r2SCAN meta-GGA run on orthorhombic HfNi2Si in Pmma finished: crystallographic density D_x = 10.07 g/cm^3, avg. NN distance r_NN = 2.426 Å, lattice constant a = 4.666 Å, cell length b = 3.772 Å, cell length c = 6.074 Å, mean distance d_avg of the 6 nearest atoms from the Hf site = 2.717 Å
MGGAC run on Rb2GeClBr5 in I4mm, +2.4% biaxial strain in the (001) plane, other dimensions held finished: conduction-band effective mass = 0.58 m_0
DFT (PBEsol) run on Al7P5As2 in R3m finished: volume = 21.1 Å³ per atom
r2SCAN meta-GGA run on rhombohedral CuGe6Pt3 in R-3m, ε_[0001] = +2%, uniaxial finished: strain averaged over the two transverse directions = -0.657 %
GFN1-xTB (tight binding) run on orthorhombic CGeSi2 in Pmc2_1, -1% (100) biaxial strain finished: volume = 16.0 Å³ per atom
PET-OMat-S (machine-learned potential) run on cubic double perovskite strontium aluminum niobate, +2.25% (111) biaxial strain finished: volume = 12.6 Å³ per atom
TM run on orthorhombic Pd3Zn in Cmmm, same cell size and shape as Pd3Au finished: density of states within about 0.2 eV of the Fermi energy = 0.916 states/eV per atom, avg. Fermi velocity v_F = 3.657 10⁵ m/s
HSE06 hybrid DFT run on trigonal Ga2Ge2S5 in P-3m1, -2.4% (0001) biaxial strain finished: calculated VBM–CBM gap = 0.00 eV
optPBE-vdW run on Sr3Ag2Zn2P4 in P-3m1 finished: formation enthalpy = -0.76 eV per atom
DFT-LDA run on Ag6PNbS8 in P-4m2 (remark: doubtful) finished: conduction-band effective mass = 0.54 m_0
r2SCAN meta-GGA run on cubic CuSnZr6 in Pm-3 finished: density of states within about 0.2 eV of the Fermi energy = 0.683 states/eV per atom
DD-r2SCANH run on monoclinic ordered BeSiSb0.5As1.5 in C2 finished: calculated smallest valence-to-conduction band gap at the same k-point = 1.418 eV, median of the optical transition energies = 4.858 eV
rVV10 run on monoclinic C4Se6 in P2_1/c, at a pressure of 4 GPa finished: maximum first-shell C–neighbour separation r_max = 1.896 Å, volumetric strain = -13.78 %
HSE06 hybrid DFT run on cubic perovskite lead metastannate finished: optical absorption threshold at 10 per micron = 4.766 eV, reflectance (589 nm) = 15.21 %, refractive index at a wavelength of 589 nm = 2.278, 589 nm extinction coefficient = 0.000, refractive index at a wavelength of 193 nm = 2.096, 193 nm extinction coefficient = 1.601
HSE06 hybrid DFT run on BaCu2Si in Pmmn finished: density of states within about 0.2 eV of the Fermi energy = 0.238 states/eV per atom
PET-OMat-S (machine-learned potential) run on tetragonal CrIn2Ir2NiTi2 in P-4m2 (remark: without LO-TO splitting) finished: highest Γ-point phonon frequency = 245 cm⁻¹
HSE06 hybrid DFT run on tetragonal Ga5Mn2 in P4/mbm, under biaxial strain of -4.5% in the (001) plane, other dimensions fixed finished: density of states within about 0.4 eV of the Fermi energy = 0.288 states/eV per atom, near-E_F spin polarization = -15.68 %, maximum local spin moment = 3.318 μB [observed: unstrained Ga5Mn2 (P4/mbm): ordered moment = 1.777 μB (for Mn, neutron diffraction)]
SevenNet-l3i5 (machine-learned potential) run on orthorhombic Al6CoRh5 in Cmmm finished: formation enthalpy = -1.03 eV per atom
SOGGA run on cubic H6K2Pd in Fm-3m (remark: doubtful) finished: hole eff. mass (directional harmonic avg.) = 2.553 m_0
DFT-LDA run on hexagonal ordered Ga0.5Al0.5P in P6_3mc (remark: doubtful: it includes the strain energy of another functional's geometry) finished: formation enthalpy = -0.24 eV per atom
rVV10 run on orthorhombic Cl8OPSb in Pnma, at a pressure of 1 GPa finished: volume = 24.4 Å³ per atom [observed: Cl8OPSb (Pnma) at ambient pressure: volume = 26.86 Å³/atom (diffraction)]
r2SCAN meta-GGA run on tetragonal CaMo2O8Pb in I-4 finished: conduction-band effective mass = 2.12 m_0
SevenNet-l3i5 (machine-learned potential) run on orthorhombic AsLuOV in Pmma finished: bulk modulus B_0 = 105 GPa
HSE06 hybrid DFT run on tetragonal ordered In0.8Al0.2Sb0.8As0.2 in I-4m2 (remark: doubtful: it includes the strain energy of another functional's geometry) finished: formation enthalpy = -0.25 eV per atom
r2SCAN meta-GGA run on monoclinic In5Sn2 in C2/m, ε_[100] = +1.5%, uniaxial finished: E_strained − E_unstrained = 0.871 meV atom⁻¹, uniaxial stress σ (positive in tension) = 0.693 GPa
HSE06 hybrid DFT run on cubic F6PtSr in Fm-3m, +3% (001) biaxial strain finished: volume = 21.5 Å³ per atom
r2SCAN meta-GGA run on Ba2Cu2AsSbF2 in P4mm finished: volume = 21.7 Å³ per atom
r2SCAN+D3(BJ) run on orthorhombic Co2S in Cmcm, [001]–[100] shear strain: +4.5% finished: avg. NN distance r_NN = 2.148 Å, shortest bond length from S to its first coordination sphere = 2.141 Å, maximum first-shell S–neighbour separation r_max = 2.162 Å
DFT-LDA run on 3R-niobium(IV) sulfide finished: density of states within about 0.2 eV of the Fermi energy = 0.880 states/eV per atom, avg. Fermi velocity v_F = 2.562 10⁵ m/s
MACE-MPA-0 (machine-learned potential) run on orthorhombic Mo3NP in Cmcm (remark: doubtful: the cell is unstable against strain in DFT) finished: Hill shear modulus = 74.88 GPa, Young's modulus (Voigt–Reuss–Hill average) = 205.0 GPa, ν_H = 0.369, aggregate compressional wave velocity V_P = 6.376 km/s, transverse sound velocity v_t of the polycrystalline aggregate = 2.907 km/s, Debye temperature from elastic wave velocities = 420.6 K
r2SCAN meta-GGA run on TaNbNi3 in P4mm finished: volume = 13.5 Å³ per atom
r2SCAN meta-GGA run on rhombohedral ordered In0.25Ga0.75Sb0.75As0.25 in R3m, -3% [11-20] uniaxial strain, lateral dimensions fixed finished: avg. NN distance r_NN = 2.574 Å, shortest bond length from Ga to its first coordination sphere = 2.443 Å, maximum first-shell Ga–neighbour separation r_max = 2.640 Å